First-principles data

crystal  space group  functional  V/N [Å³/atom]  observed
HfNbV4  F-43m  HSE06  15.3  -
MgNi2AsP  Fmm2  OFR2  14.1  -
In3SbSe2  Fmmm  PET-OMAD-S (machine-learned potential)  25.4  -
ordered Mg0.25Zn0.75Se  P-43m  PBEsol  23.3  -
Ti4NbWAl6  C2/m  PBEsol  15.7  -
NbNi3  Fmmm  PBEsol  11.9  NbNi3 (Pmmn): volume = 12.32 Å³/atom (diffraction)
InGa2AlN2P2  Pm  r2SCAN  16.4  -
LiIr  P-6m2  PBEsol  13.1  volume = 13.36 Å³/atom (diffraction)
ZrTaN2  P-3m1  PBEsol  11.4  -
Ga6PAs5  P-4m2  r2SCAN  22.3  -
ordered Hf2Ge0.5Si0.5  I422  LDA  18.0  -
NaAlSbH  R3m  r2SCAN  23.6  -
ordered Zr0.75Ti0.25Si  Pm  r2SCAN  17.0  -
MgTiF6  Fm-3m  MS0  14.2  -
In3Al3N2As4  P3m1  PBEsol  20.9  -
Sc2Au2CuAg  I4/mmm  HSE06  17.7  -